When AgInTe2 (I-42d) is measured, the band gap is 0.95 eV (300 K, thermal gap). According to HSEsol, chalcopyrite silver indium ditelluride has a calculated VBM–CBM gap of 0.96 eV.

In the lab, K4GeP4S12 (monoclinic) shows a band gap of 3.0 eV (single crystal). At the r²SCAN with spin-orbit coupling level, K4GeP4S12 (space group C2/c, #15) (on the r2SCAN+rVV10 structure) shows a calculated VBM–CBM gap of 2.45 eV.

As measured, In(OH)3 (Im-3) has a band gap of 5.17 eV. At the QSGW level, indium trihydroxide (space group R-3, #148) (on the r2SCAN structure) shows a calculated VBM–CBM gap of 7.17 eV.

Experiment gives LaScO3 (Pnma) a band gap of 6.0 eV (onset of optical conductivity). According to SCAN, orthorhombic lanthanum scandium oxide (space group Pnma, #62) has a calculated VBM–CBM gap of 4.55 eV.

At the LAK level, V4Ag11KO16 (space group Pbca, #61) shows a calculated VBM–CBM gap of 1.41 eV.

According to DFT (LDA), Li2MoO6Te (space group P2_1/c, #14) has a calculated VBM–CBM gap of 2.80 eV.

At the BEEF-vdW level, klockmannite cupric selenide (space group P6_3/mmc, #194) shows a calculated VBM–CBM gap of 0.00 eV.

When NbS2Cl2 (C2/m) is measured, the band gap is 1.89 eV (single crystal, 298 K, indirect, optical absorption). At the DFT-PBE level, NbS2Cl2 (space group C2/m, #12) (remark: it relaxed far from the starting structure) shows a calculated VBM–CBM gap of 1.57 eV.

According to vdW-DF2, VCuRb2S4 (space group Fddd, #70) has a calculated VBM–CBM gap of 1.20 eV.

At the DFT-HSE06 level, orthorhombic dicalcium germanide (on the r2SCAN structure) shows a calculated VBM–CBM gap of 0.74 eV.

In experiments on Pr2O3 (P-3m1), the optical gap is 3.9 eV (at an unstated temperature, on a single crystal). At the DFT-HSE06 level, A-type Pr2O3 (space group P-3m1) (on the r2SCAN structure) (remark: 4f levels left out) shows a calculated VBM–CBM gap of 5.18 eV.

As measured, TaTl3S4 (I-43m) has a band gap of 2.7 eV (optical absorption edge). According to DFT-HSE06, TaTl3S4 (space group I-43m, #217) has a calculated VBM–CBM gap of 3.30 eV.

Experimentally, BiNbO4 (Pnna) has an optical gap of 3.08 eV (at an unstated temperature, by diffuse reflectance, on a polycrystal). According to PBE0, bismutocolumbite (bismuth orthoniobate) has a calculated VBM–CBM gap of 5.15 eV.

According to r²SCANh, KBaB5O9 (space group P21/c) (on the r2SCAN structure) has a calculated VBM–CBM gap of 6.49 eV.

As measured, MoN (P63mc) has a band gap of 0 eV (a metal, no gap). At the DFT-r2SCAN level, δ-MoN (space group P63mc) shows a calculated VBM–CBM gap of 0.00 eV.

In the lab, Sm2O3 (B-form, C2/m) shows an optical gap of 5.04 eV (film, 298 K, UV absorption edge). According to vdW-DF-cx, Sm2O3 (space group C2/m) (remark: 4f levels left out) has a calculated VBM–CBM gap of 3.78 eV.

Experiment gives Sn2K2S5 (C2/c) a band gap of 2.36 eV (monoclinic). At the an optimally tuned hybrid with spin-orbit coupling level, Sn2K2S5 (space group C2/c, #15) (on the r2SCAN+rVV10 structure) shows a calculated VBM–CBM gap of 2.92 eV.

At the optB86b-vdW level, Rb2CuCl4 (space group Cmce) shows a calculated VBM–CBM gap of 0.30 eV.

According to r²SCAN with spin-orbit coupling, Ba6SbB3S12 (space group P2_1/c, #14) (on the r2SCAN+rVV10 structure) has a calculated VBM–CBM gap of 2.83 eV.

At the HSE06+D3 level, LiAlSi2O6 (space group C2/c) shows a calculated VBM–CBM gap of 7.72 eV.

At the r²SCAN0 level, gallium chloride (space group C2/m, #12) shows a calculated VBM–CBM gap of 6.92 eV.

As measured, CsI (Pm-3m) has a band gap of 6.2 eV. At the an optimally tuned hybrid with spin-orbit coupling level, CsCl-type CsI (space group Pm-3m) (on the r2SCAN+rVV10 structure) shows a calculated VBM–CBM gap of 6.27 eV.

At the evGW0 level, PdAg2O2 (space group Immm, #71) (on the r2SCAN structure) shows a calculated VBM–CBM gap of 1.00 eV.

According to HSEsol, α-beryllium dihydride (space group Ibam, #72) has a calculated VBM–CBM gap of 6.28 eV.

Experiment gives InBa2SbSe5 (Cmc21) a band gap of 1.92 eV (powder). According to PBE0, InBa2SbSe5 (space group Cmc2_1, #36) has a calculated VBM–CBM gap of 2.13 eV.

Measurements on Zn2CaN2 (P-3m1) find a band gap of 1.9 eV (crystalline Zn2CaN2, powder, 300 K, optical absorption). At the HISS level, Zn2CaN2 (space group P-3m1, #164) (on the r2SCAN structure) shows a calculated VBM–CBM gap of 2.62 eV.

According to MS2, Ba3InS4Cl (space group I4/mcm) has a calculated VBM–CBM gap of 3.21 eV.

At the HSE06, corrected for spin-orbit coupling level, Pd(IO3)2 (space group Pbca) shows a calculated VBM–CBM gap of 3.07 eV.

At the AM05 level, disodium telluride (space group Fm-3m, #225) shows a calculated VBM–CBM gap of 2.10 eV.

When Dy2O3 (Ia-3) is measured, the band gap is 4.9 eV. At the DFT-PBEsol level, cubic dysprosium sesquioxide (remark: 4f levels left out) shows a calculated VBM–CBM gap of 3.93 eV.

At the HSE06+D3 level, KIO4 (space group I41/a) shows a calculated VBM–CBM gap of 4.59 eV.

In experiments on Cs3Sb2Br9 (P-3m1), the optical gap is 2.3 eV (powder). At the DD-RSH-CAM with spin-orbit coupling level, caesium antimony bromide (space group P-3m1, #164) (on the r2SCAN+rVV10 structure) shows a calculated VBM–CBM gap of 2.97 eV.